First-principles data

| Formula | Symmetry | System | Theory | Remark | Result | expt. |
|---|---|---|---|---|---|---|
| iron cobalt oxide FeCo2O4 | Imma | - | DFT-r2SCAN | - | average DOS within approximately ±0.4 eV of the Fermi level 0.165 states/eV per atom; spin polarisation in the vicinity of the Fermi level -49.35 %; maximum spin magnetic moment on a single atom 4.119 μB | - |
| SnSi2Ge3 | P3m1 | - | DFT-PBEsol | - | VRH shear modulus G 43.16 GPa; Hill-averaged Young's modulus 107.0 GPa; elastic stiffness constant C11 128.9 GPa; elastic stiffness constant C12 40.67 GPa; elastic stiffness constant C13 33.14 GPa; elastic stiffness constant C33 145.9 GPa | - |
| (111)-oriented bcc Nb surface | - | 7.6 Å slab | optB88-vdW | - | workfunction 3.95 eV | work function = 4.36 eV (bcc, single crystal, (111) face) |
| (100)-oriented ordered Si2.5Ge1.5C surface | I-4m2 | 7.1 Å slab | rev-vdW-DF2 | doubtful: it includes the strain energy of another functional's geometry | surface energy σ 1.09 J m-2 | - |
| PbMgC2N4 | C2/m | V_C⁰, 32 atoms per supercell | DFT-PBE | - | avg. 1NN radial relaxation around the defect (+ outward, − inward) -0.663 Å; largest displacement magnitude among host-lattice atoms 0.791 Å | - |
| Y4P3S | Pm-3m | - | DFT (LDA) | - | average DOS within approximately ±0.4 eV of the Fermi level 0.196 states/eV per atom; mixing energy relative to YS and YP in the Fm-3m structure -57.19 meV/atom | - |
| (001)-oriented ZrSi2-type HfSi2 surface | - | 3.6 Å slab | DFT-PBEsol | - | workfunction 4.35 eV | HfSi2 (Cmcm): work function = 4.51 eV (298 K) |
| Y2C electride | R-3m | - | DFT-r2SCAN | - | mean atomic volume 23.2 Å³ per atom | volume = 22.71 Å³/atom (diffraction) |
| (11-20)-oriented α-NiS surface | P6_3/mmc | 6.8 Å slab | DFT (LDA) | - | workfunction 5.26 eV | - |
| calcium nitride Ca2N | R-3m | (11-20) face, 9.0 Å slab | DFT-PBE | - | surface energy σ 0.82 J m-2 | - |
| intermetallic MgAl2 | I4_1/amd | Zn_Al, biaxial ε_∥ = +1.5% on (001), doping level 1/16 | DFT-PBEsol | - | energy of substitution -0.04 eV | - |
| (110)-oriented rocksalt BaTe surface | Fm-3m | 4.9 Å slab | SevenNet-0 (machine-learned potential) | - | surface energy σ 0.32 J m-2 | - |
| (11-20)-oriented ordered Ge0.75Sn0.25 surface | P3m1 | H-capped slab of thickness 8.3 Å | WC | - | electron affinity (EA) 3.32 eV | - |
| ordered Si0.5Ge0.5 | Cm | B_Si (site 4 of 5), 1 out of 15 | PW91 | doubtful | computed largest energy gap near the Fermi level 0.420 eV | Si0.5Ge0.5 (alloy, amorphous): optical gap = 1.43 eV (film, hydrogenated a-Si,Ge:H, about 50 at.% Ge, magnetron sputtered, Tauc plot) |
| (010)-oriented ordered W0.5Mo0.5 surface | Cmmm | 4.5 Å slab | DFT-PBE | - | workfunction 4.45 eV | - |
| rutile SnO2 | P42/mnm | (100) surface, 4.8 Å film | DFT (LDA) | doubtful: it includes the strain energy of another functional's geometry | surface energy σ 1.52 J m-2 | - |